Computed values

At the r²SCAN level, tetragonal calcium silver selenide (CaAg$_2$Se$_4$) in I4$_1$/a shows a density of states within about 0.4 eV of the Fermi energy of 0.285 states/eV per atom. At the HSE06 level, orthorhombic intermetallic V$_{11}$Mo in Immm (remark: doubtful: it relaxed to a cell whose proportions differ from the given one's by over 8%) shows a density of states within about 0.4 eV of the Fermi energy of 0.926 states/eV per atom. According to r²SCAN+rVV10, rhombohedral Zr$_8$SiC$_3$ in R$\bar{3}$m has a density of states within about 0.4 eV of the Fermi energy of 0.504 states/eV per atom. At the revTPSS level, V3MoC4 in P4/mmm shows a density of states within about 0.4 eV of the Fermi energy of 0.564 states/eV per atom. According to LDA, rhombohedral LaFeO$_3$ (lanthanum ferrite) in R$\bar{3}$c (↑↑↓↓ spin order) has a density of states within about 0.4 eV of the Fermi energy of 0.644 states/eV per atom, a highest spin magnetic moment among all atomic sites of 2.300 μ_B and a total energy with respect to the ferromagnetically initialised state of 109.3 meV per Fe atom. When LaFeO3 (orthorhombic perovskite, Pnma) is measured, the ordered moment is 4.6 μB (for Fe). At the r²SCAN level, rhombohedral intermetallic Sr$_4$Pd$_2$Au in R$\bar{3}$m (R$\bar{3}$m-type order, 100% pairs of dissimilar atoms) shows a density of states within about 0.4 eV of the Fermi energy of 0.542 states/eV per atom. At the rVV10 level, monoclinic C$_{14}$H$_{10}$N$_4$S$_4$ in C2/m (uniaxially strained by -2.4% along [001]) shows a density of states within about 0.4 eV of the Fermi energy of 0.177 states/eV per atom, a strain energy of 1.176 meV atom⁻¹ and a uniaxial stress (+ tensile, − compressive) of -1.598 GPa. At the AM05 level, tetragonal lanthanum nickel carbide (La$_3$Ni$_2$C$_6$) in I4/mmm shows a density of states within about 0.4 eV of the Fermi energy of 0.705 states/eV per atom. According to PBEsol, monoclinic AgGe$_2$Te$_3$ in C2/c (+2% biaxial strain in (010), no Poisson relaxation) has a density of states within about 0.4 eV of the Fermi energy of 0.452 states/eV per atom, a strain energy of 8.135 meV atom⁻¹ and an avg. in-plane stress (+ = tension) of 2.581 GPa. According to PBEsol, monoclinic Cu$_4$Ag$_2$PdIn$_3$Sn$_2$ in Pm (uniaxially strained by +2% along [001]) has a density of states within about 0.4 eV of the Fermi energy of 0.357 states/eV per atom and a uniaxial stress (+ tensile, − compressive) of 1.024 GPa. According to mBEEF, trigonal SnZr$_3$Se$_6$Te$_2$ in P3m1 (under 4.5 GPa) has a density of states within about 0.4 eV of the Fermi energy of 0.212 states/eV per atom. According to PBEsol, orthorhombic Sc$_2$GeSe in Pmmm has a density of states within about 0.4 eV of the Fermi energy of 0.286 states/eV per atom and an E − E(Pmmn ordering) of -2.353 meV atom⁻¹. At the optPBE-vdW level, tetragonal niobium molybdenum germanide (Nb$_4$MoGe$_3$) in I4/mcm shows a density of states within about 0.4 eV of the Fermi energy of 0.611 states/eV per atom. According to LDA, hexagonal iron tin telluride (Fe$_3$SnTe$_2$) in P6$_3$/mmc has a density of states within about 0.4 eV of the Fermi energy of 0.931 states/eV per atom, a degree of spin polarisation around E$_F$ of -33.06 %, a highest spin magnetic moment among all atomic sites of 2.326 μ_B, a magnetocrystalline anisotropy K per atom (K > 0 for an easy axis) of 0.741 meV atom⁻¹, a uniaxial magnetocrystalline anisotropy constant K$_u$ (positive for easy axis) of 6.112 MJ/m³ and an orbital moment m$_{orb}$ of the most strongly magnetic element of 0.077 μ_B. At the mBEEF level, rhombohedral scandium titanium vanadium oxide (ScTi$_2$VO$_6$) in R3 (R3-type order, 100% pairs of dissimilar atoms) shows a density of states within about 0.4 eV of the Fermi energy of 0.418 states/eV per atom, a degree of spin polarisation around E$_F$ of 78.67 % and a highest spin magnetic moment among all atomic sites of 2.426 μ_B. According to r²SCAN, monoclinic Pb$_5$SnSe$_4$Te$_2$ in Pm has a density of states within about 0.4 eV of the Fermi energy of 0.208 states/eV per atom.